## double perovskite lanthanum magnesium titanate
NEVPT2 results
E(³T_2) of Ni²⁺: 1.104 eV
position of the ³A_2(³F) → ³T_1(³F) band of Ni²⁺: 1.86 eV
energy of the ³T_1(³P) absorption band of Ni²⁺: 3.43 eV

## Pt4Sr2Si2As (space group I-4m2), (110) slab
r²SCAN results
E_vac − EF: 3.73 eV

## Al2MgGeN4 (space group I-42m), (110) slab
r²SCAN results
remark: from the mean of two faces 0.8 eV apart
semilocal electron affinity χ = E_vac − EC: 2.20 eV

## Al2Zn3Se6 (space group R3)
a calculation of effective masses (r2SCAN on HSE06's structure, without spin-orbit coupling) results
energy separation between the highest and second-highest valence bands at the VBM k-point: 0.22 eV

## GaBe2CuS4 (space group I-42m)
QSGW with the vertex results
Eg (QSGW with vertex corrections): 3.92 eV
minimum direct band gap from QSGW with vertex corrections: 4.07 eV

## TiTeS (space group P3m1)
r2SCAN+rVV10 results
bulk modulus B: 33 GPa

## Lu(ClO4)3·3H2O (space group P-1)
DD-r2SCANH with spin-orbit coupling results
Eg^dir − Eg (DD-r2SCANH): 0.03 eV

## hcp lutetium, compare: elements
GGA-PBEsol results
V_PBEsol: 27.47 A^3/atom
PBEsol formation energy: 0.000 eV/atom
PBEsol max. site moment: 0.00 μB
experiment: volume = 29.69 Å³/atom (diffraction)

## olivine magnesium orthogermanate
an optimally tuned hybrid (PBE-based, with a spin-orbit correction) results
offset of the lowest direct gap above the band gap, calculated with the optimally tuned hybrid: 0.00 eV

## Pb3Pd3Dy3H (space group P-62c), treated as non-magnetic
r²SCAN results
crystallographic density Dx: 11.64 g/cc
DOS at EF: 0.271 per eV per atom

## Cd2Sc (space group Cmcm)
r²SCAN results
remark: the magnetic order is undecided
total magnetic moment per atom: 0.00 Bohr magnetons per atom

## AlGa2AsTe3 (space group P1), (100) slab
r²SCAN results
surface energy γ: 0.49 J/m²